Calculations on Pb₇Zr₃O₂₀ (space group Cmmm) with DFT (r2SCAN) yield a net moment of 0.00 μB per atom.
With Meep, on r2SCAN, we obtain for D011 nickel trialuminide a contrast of the mask's dense lines of 92.1 % and a mask's difference in best focus between two pitches of 15.2 nm.
Calculations on CaZn₂Ge₂ (space group I4/mmm) with DFT (r2SCAN) yield a calculated band gap of 0.00 eV.
With r2SCAN+D4, we obtain for the (100) alpha-germanium(II) selenide surface an ionization potential of 5.01 eV. As measured, the (100) surface of GeSe (Pnma) has an ionisation energy of 5.12 eV (orthorhombic layered, (100) face, UPS).